Task: estimate the DFT (r2SCAN) result for Gd2CuO4 in Cmce.
Answer: highest phonon frequency 607 cm-1, mean phonon frequency 294 cm-1, Debye temperature of the mean phonon frequency 565 K, widest phonon gap 0 cm-1, zero point energy 54.7 meV/atom and isochoric specific heat at 298 K 0.326 J/(g K)

Task: estimate the DFT (r2SCAN) result for filled skutterudite SrFe4Sb12.
Answer: highest phonon frequency 259 cm-1, mean phonon frequency 145 cm-1, Debye temperature of the mean phonon frequency 278 K, widest phonon gap 64 cm-1, zero point energy 26.9 meV/atom and isochoric specific heat at 298 K 0.228 J/(g K)

Q: What does r2SCAN+U give for LiMnF4·H2O in Pnma?
A: The highest phonon frequency is 3759 cm-1, the highest longitudinal phonon frequency at gamma is 3759 cm-1, the mean phonon frequency is 616 cm-1, the Debye temperature of the mean phonon frequency is 1181 K, the widest phonon gap is 2032 cm-1 and the zero point energy is 114.5 meV/atom.

Q: What does r2SCAN+rVV10 give for RbFeSe2 in C2/c?
A: The highest phonon frequency is 308 cm-1, the mean phonon frequency is 135 cm-1, the Debye temperature of the mean phonon frequency is 259 K, the widest phonon gap is 18 cm-1, the zero point energy is 25.1 meV/atom and the isochoric specific heat at 298 K is 0.318 J/(g K).

Task: estimate the DFT (r2SCAN) result for Ag2Mn2AlS6 in C2/m (remark: may be too low, without LO-TO splitting).
Answer: highest phonon frequency 361 cm-1

Task: estimate the DFT (r2SCAN) result for In2F3 in C2/m.
Answer: highest phonon frequency 470 cm-1, highest longitudinal phonon frequency at gamma 419 cm-1, mean phonon frequency 182 cm-1, Debye temperature of the mean phonon frequency 350 K, widest phonon gap 0 cm-1 and zero point energy 33.9 meV/atom

Q: What does DFT (r2SCAN) give for KH2C10O8S4 in P-1?
A: The highest phonon frequency is 1786 cm-1, the mean phonon frequency is 663 cm-1, the Debye temperature of the mean phonon frequency is 1272 K, the widest phonon gap is 114 cm-1, the zero point energy is 123.4 meV/atom and the isochoric specific heat at 298 K is 0.820 J/(g K).

Q: What does DFT (r2SCAN) give for ReBe22 in Fd-3m?
A: The highest phonon frequency is 921 cm-1, the mean phonon frequency is 494 cm-1, the Debye temperature of the mean phonon frequency is 947 K, the widest phonon gap is 44 cm-1, the zero point energy is 91.9 meV/atom and the isochoric specific heat at 298 K is 0.947 J/(g K).

Task: estimate the DFT (r2SCAN) result for AgBS2 in I-42d.
Answer: highest phonon frequency 688 cm-1, highest longitudinal phonon frequency at gamma 681 cm-1, mean phonon frequency 303 cm-1, Debye temperature of the mean phonon frequency 580 K, widest phonon gap 83 cm-1 and zero point energy 56.3 meV/atom

Q: What does r2SCAN+rVV10 give for Bi3InS6 in R3m?
A: The highest phonon frequency is 299 cm-1, the highest longitudinal phonon frequency at gamma is 279 cm-1, the mean phonon frequency is 155 cm-1, the Debye temperature of the mean phonon frequency is 298 K, the widest phonon gap is 0 cm-1 and the zero point energy is 28.9 meV/atom.

Q: What does DFT (r2SCAN) give for Sr4MgSi2N6 in Fddd?
A: The highest phonon frequency is 927 cm-1, the highest longitudinal phonon frequency at gamma is 927 cm-1, the mean phonon frequency is 369 cm-1, the Debye temperature of the mean phonon frequency is 707 K, the widest phonon gap is 83 cm-1 and the zero point energy is 68.5 meV/atom.

Task: estimate the DFT (r2SCAN) result for NaInS2 in R-3m.
Answer: highest phonon frequency 316 cm-1, highest longitudinal phonon frequency at gamma 316 cm-1, mean phonon frequency 179 cm-1, Debye temperature of the mean phonon frequency 343 K, widest phonon gap 0 cm-1 and zero point energy 33.2 meV/atom

Task: estimate the DFT (r2SCAN) result for CsPdF3 in Pm-3m.
Answer: highest phonon frequency 431 cm-1, highest longitudinal phonon frequency at gamma 431 cm-1, mean phonon frequency 190 cm-1, Debye temperature of the mean phonon frequency 365 K, widest phonon gap 44 cm-1 and zero point energy 35.4 meV/atom

Q: What does DFT (r2SCAN) give for LaAgMo2O8 in I-4?
A: The highest phonon frequency is 899 cm-1, the highest longitudinal phonon frequency at gamma is 896 cm-1, the mean phonon frequency is 345 cm-1, the Debye temperature of the mean phonon frequency is 662 K, the widest phonon gap is 341 cm-1 and the zero point energy is 64.2 meV/atom.

Q: What does r2SCAN+U give for NiV(PO4)2 in P21/m?
A: The highest phonon frequency is 1297 cm-1, the highest longitudinal phonon frequency at gamma is 1296 cm-1, the mean phonon frequency is 500 cm-1, the Debye temperature of the mean phonon frequency is 959 K, the widest phonon gap is 159 cm-1 and the zero point energy is 93.0 meV/atom.

Q: What does r2SCAN+U give for BaLa3Ti4O12 in P1?
A: The highest phonon frequency is 681 cm-1, the highest longitudinal phonon frequency at gamma is 681 cm-1, the mean phonon frequency is 312 cm-1, the Debye temperature of the mean phonon frequency is 599 K, the widest phonon gap is 71 cm-1 and the zero point energy is 58.1 meV/atom.

Task: estimate the DFT (r2SCAN) result for Ca2AlSbO6 in P21/c.
Answer: highest phonon frequency 791 cm-1, highest longitudinal phonon frequency at gamma 787 cm-1, mean phonon frequency 378 cm-1, Debye temperature of the mean phonon frequency 724 K, widest phonon gap 44 cm-1 and zero point energy 70.2 meV/atom

Task: estimate the r2SCAN+U result for CoP2O6 in C2/c.
Answer: highest phonon frequency 1374 cm-1, highest longitudinal phonon frequency at gamma 1361 cm-1, mean phonon frequency 520 cm-1, Debye temperature of the mean phonon frequency 998 K, widest phonon gap 112 cm-1 and zero point energy 96.8 meV/atom

Task: estimate the DFT (r2SCAN) result for Hf3N4 in C2/m.
Answer: highest phonon frequency 783 cm-1, mean phonon frequency 364 cm-1, Debye temperature of the mean phonon frequency 698 K, widest phonon gap 0 cm-1, zero point energy 67.6 meV/atom and isochoric specific heat at 298 K 0.222 J/(g K)

Q: What does DFT (r2SCAN) give for LiBa4CuO4(CO3)2 in I-42m?
A: The highest phonon frequency is 1485 cm-1, the highest longitudinal phonon frequency at gamma is 1485 cm-1, the mean phonon frequency is 400 cm-1, the Debye temperature of the mean phonon frequency is 768 K, the widest phonon gap is 311 cm-1 and the zero point energy is 74.4 meV/atom.

Q: What does DFT (r2SCAN) give for orthorhombic ZnSb in Pbca?
A: The highest phonon frequency is 202 cm-1, the highest longitudinal phonon frequency at gamma is 202 cm-1, the mean phonon frequency is 121 cm-1, the Debye temperature of the mean phonon frequency is 231 K, the widest phonon gap is 0 cm-1 and the zero point energy is 22.4 meV/atom.
Experimentally, it has a Debye temperature of 225 K (orthorhombic, 80 K).

Q: What does DFT (r2SCAN) give for Sr2NCl in R-3m?
A: The highest phonon frequency is 452 cm-1, the highest longitudinal phonon frequency at gamma is 452 cm-1, the mean phonon frequency is 182 cm-1, the Debye temperature of the mean phonon frequency is 349 K, the widest phonon gap is 16 cm-1 and the zero point energy is 33.8 meV/atom.

Task: estimate the r2SCAN+rVV10 result for La3Au3Bi4 in I-43d.
Answer: highest phonon frequency 136 cm-1, highest longitudinal phonon frequency at gamma 134 cm-1, mean phonon frequency 87 cm-1, Debye temperature of the mean phonon frequency 167 K, widest phonon gap 0 cm-1 and zero point energy 16.2 meV/atom

Q: What does DFT (r2SCAN) give for La2CuZnAs2O2 in P-4m2?
A: The highest phonon frequency is 528 cm-1, the mean phonon frequency is 193 cm-1, the Debye temperature of the mean phonon frequency is 370 K, the widest phonon gap is 53 cm-1, the zero point energy is 35.9 meV/atom and the isochoric specific heat at 298 K is 0.309 J/(g K).

Task: estimate the r2SCAN+rVV10 result for In2GeS in I-42d.
Answer: highest phonon frequency 273 cm-1, highest longitudinal phonon frequency at gamma 273 cm-1, mean phonon frequency 156 cm-1, Debye temperature of the mean phonon frequency 299 K, widest phonon gap 32 cm-1 and zero point energy 29.0 meV/atom

Q: What does DFT (r2SCAN) give for Y3AuS6 in P-1?
A: The highest phonon frequency is 363 cm-1, the highest longitudinal phonon frequency at gamma is 363 cm-1, the mean phonon frequency is 197 cm-1, the Debye temperature of the mean phonon frequency is 378 K, the widest phonon gap is 0 cm-1 and the zero point energy is 36.6 meV/atom.

Task: estimate the r2SCAN+rVV10 result for KLaTe2 in R-3m.
Answer: highest phonon frequency 165 cm-1, highest longitudinal phonon frequency at gamma 165 cm-1, mean phonon frequency 97 cm-1, Debye temperature of the mean phonon frequency 185 K, widest phonon gap 0 cm-1 and zero point energy 18.0 meV/atom

Task: estimate the DFT (r2SCAN) result for RhSn2 in I4/mcm.
Answer: highest phonon frequency 228 cm-1, mean phonon frequency 120 cm-1, Debye temperature of the mean phonon frequency 231 K, widest phonon gap 0 cm-1, zero point energy 22.4 meV/atom and isochoric specific heat at 298 K 0.213 J/(g K)

Q: What does DFT (r2SCAN) give for eta-Nb3Fe3N?
A: The highest phonon frequency is 568 cm-1, the mean phonon frequency is 248 cm-1, the Debye temperature of the mean phonon frequency is 475 K, the widest phonon gap is 221 cm-1, the zero point energy is 46.1 meV/atom and the isochoric specific heat at 298 K is 0.331 J/(g K).

Task: estimate the DFT (r2SCAN) result for monoclinic CoGe in C2/m.
Answer: highest phonon frequency 388 cm-1, mean phonon frequency 197 cm-1, Debye temperature of the mean phonon frequency 377 K, widest phonon gap 0 cm-1, zero point energy 36.6 meV/atom and isochoric specific heat at 298 K 0.349 J/(g K)
In experiments on CoGe (P213), the Debye temperature is 403 K (calorimetric, T^3 term of the low-temperature heat capacity).

Q: What does DFT (r2SCAN) give for Cs2NaCo(CN)6 in P21/c?
A: The highest phonon frequency is 2216 cm-1, the mean phonon frequency is 501 cm-1, the Debye temperature of the mean phonon frequency is 962 K, the widest phonon gap is 1588 cm-1, the zero point energy is 93.3 meV/atom and the isochoric specific heat at 298 K is 0.584 J/(g K).

Q: What does r2SCAN+rVV10 give for PbSeO3 in P21/m?
A: The highest phonon frequency is 812 cm-1, the highest longitudinal phonon frequency at gamma is 811 cm-1, the mean phonon frequency is 294 cm-1, the Debye temperature of the mean phonon frequency is 564 K, the widest phonon gap is 169 cm-1 and the zero point energy is 54.7 meV/atom.